DFT results

As measured, unstrained In6O12W (R-3) has a volume of 12.19 Å³/atom (diffraction).
Q: What does PBEsol give for In6O12W (R-3) (ε_[1-100] = -1%, uniaxial)?
A: The average volume per atom is 12.2 A^3/atom.